Task: estimate the DFT (PBE) result for TaNb2P3 (P-3m1).
Answer: density ρ 7.814 g/cc, mean distance to the closest neighbouring atom 2.532 angstrom, a 3.590 angstrom, cell length c 8.751 angstrom and avg. NN distance at the P site (6 neighbors) 2.535 angstrom

Q: What does DFT (PBEsol) give for calcite-type ScBO3 (R-3c) (+3.6% shear strain between [0001] and [1-100])?
A: The theoretical E_g (direct) is 4.182 eV.

Task: estimate the SevenNet-l3i5 (machine-learned potential) result for Cd6SSe5 (R3, no. 146).
Answer: volume 29.3 Å³/atom

Q: What does PET-OMAD-S (machine-learned potential) give for C3Si2Sn (P3m1, no. 156) ((0001) plane strained biaxially by -3%) (remark: without LO-TO splitting)?
A: The maximum zone-center phonon frequency (no LO-TO splitting) is 949 cm^-1.

Q: What does r2SCAN meta-GGA give for LaAl2P (P6222)?
A: The average DOS within approximately ±0.4 eV of the Fermi level is 0.544 states/eV per atom.

Task: estimate the PET-MAD-S 1.6+D3(BJ) (machine-learned potential) result for GeHfS3Se (P3m1, no. 156).
Answer: Voigt–Reuss–Hill shear modulus 20.27 GPa, aggregate Young's modulus Y (VRH) 51.25 GPa, second-order elastic constant C11 125.9 GPa, second-order elastic constant C12 42.06 GPa, second-order elastic constant C13 9.15 GPa and second-order elastic constant C33 33.08 GPa

Task: estimate the DFT (PBEsol) result for O8Ru3Ti (P2/m, no. 10).
Answer: enthalpy of formation -1.57 eV atom⁻¹

Q: What does MACE-MPA-0 (machine-learned potential) give for AlIn3O6 (R-3, no. 148)?
A: The volume is 12.1 Å³/atom.

Q: What does vdW-DF give for 24R-silicon carbide ((0001) plane strained biaxially by +2%)?
A: The electron effective mass m* is 0.45 m0.
Measurements on unstrained SiC (phase not stated) find an electron mass of 0.6 m_e.

Q: What does DFT (PBEsol) give for GeOs4Si3 (R3, no. 146)?
A: The volume is 13.7 Å³/atom.

Q: What does BLYP give for MgSnN2 (magnesium tin nitride) (R3m, no. 160)?
A: The theoretical E_gap is 0.00 eV.
Experimentally, MgSnN2 (alloy, Fm-3m) has a band gap of 2.3 eV.

Q: What does DFT (PBE) give for As2Ga4PSb (Pm, no. 6) (in the In4PAs2Sb lattice)?
A: The lowest zone-center optical phonon frequency (negative if imaginary) is 62.87 cm^-1.

Q: What does DFT-LDA give for AlB3N3P (Pmm2, no. 25)?
A: The theoretical E_gap is 1.46 eV.

Q: What does DFT (PBEsol) give for GeHgSe2 (Pmn21, no. 31) (remark: doubtful: the k-points may have missed a band edge, or a crossing of bands)?
A: The electron effective mass m* is 0.18 m0.

Task: estimate the r2SCAN meta-GGA result for MoSSe (P3m1, no. 156) (remark: doubtful: it includes the strain energy of another functional's geometry).
Answer: enthalpy of formation -0.84 eV atom⁻¹

Task: estimate the DFT (PBEsol) result for Co3Ru3Ta2 (Pmmm, no. 47).
Answer: average DOS within approximately ±0.2 eV of the Fermi level 1.104 states/eV per atom

Task: estimate the DFT (PBE) result for Li2AgP (Cmcm).
Answer: enthalpy of formation -0.46 eV atom⁻¹

Task: estimate the MACE-MPA-0 (machine-learned potential) result for delta2-molybdenum mononitride (under uniaxial strain of +1% in the [0001] direction) (remark: without LO-TO splitting).
Answer: maximum zone-center phonon frequency (no LO-TO splitting) 372 cm^-1

Q: What does PBE0@PBE give for cubic zinc sulphide?
A: The theoretical E_gap is 4.14 eV.
In experiments on it, the band gap is 3.8 eV (zincblende, direct).

Task: estimate the GFN1-xTB (tight binding) result for Bi3Se2Te (P-3m1, no. 164) ((0001) plane strained biaxially by +3%).
Answer: volume 28.5 Å³/atom

Q: What does r2SCAN meta-GGA give for Ba3ZrTi2Se9 (P4mm) (-1.2% biaxial strain in the (100) plane)?
A: The average DOS within approximately ±0.4 eV of the Fermi level is 0.202 states/eV per atom.

Q: What does DFT (PBE) give for MnP-type chromium monophosphide?
A: The enthalpy of formation is -0.56 eV atom⁻¹.
Experimentally, CrP (Pnma) has a formation enthalpy of -124 kJ/mol (give or take 0.044, at 298 K, by chemical transport).

Task: estimate the DFT (PBE) result for zinc-blende CdTe (F-43m).
Answer: theoretical E_gap 0.56 eV
Experiment gives CdTe (F-43m) a band gap of 1.56 eV (bulk).

Task: estimate the revPBE result for InSi2Sr (P4/mmm, no. 123) (under 0.5 GPa).
Answer: theoretical E_gap 0.00 eV

Task: estimate the DFT (PBE) result for WP (P-6m2) (-3% biaxial strain in the (0001) plane).
Answer: average DOS within approximately ±0.2 eV of the Fermi level 0.341 states/eV per atom, mean Fermi velocity ⟨v_F⟩ 7.557 10⁵ m/s, strain energy 34.35 meV atom⁻¹ and average in-plane stress (σ_xx + σ_yy)/2 (tensile > 0) -13.03 GPa

Task: estimate the PBE0 result for HgTe (F-43m).
Answer: theoretical E_g (direct) 0.639 eV
As measured, it has a band gap of 0 eV (a semimetal, at an unstated temperature).

Task: estimate the DFT (PBEsol) result for PbSn2C3 (P3m1) (remark: doubtful).
Answer: Voigt–Reuss–Hill shear modulus 75.39 GPa, aggregate Young's modulus Y (VRH) 186.1 GPa, second-order elastic constant C11 235.8 GPa, second-order elastic constant C12 71.36 GPa, second-order elastic constant C13 46.21 GPa and second-order elastic constant C33 252.1 GPa

Task: estimate the DFT (PBEsol) result for GeN2Sn (P21/c, no. 14) (remark: doubtful).
Answer: electron effective mass m* 0.55 m0

Q: What does DFT-LDA give for C3Ge3PbSi5 (P3m1, no. 156)?
A: The average DOS within approximately ±0.4 eV of the Fermi level is 0.159 states/eV per atom.

Task: estimate the r2SCAN meta-GGA result for InBNSb (Pmm2) (remark: doubtful: it includes the strain energy of another functional's geometry).
Answer: enthalpy of formation 0.23 eV atom⁻¹

Q: What does rev-vdW-DF2 give for Ga2SeTe (P3m1, no. 156)?
A: The lowest zone-center optical phonon frequency (negative if imaginary) is 22.20 cm^-1.

Task: estimate the PBE+D4 result for CdSe2Zn (P3m1, no. 156).
Answer: energy per atom referenced to the P-4m2 structure 15.50 meV atom⁻¹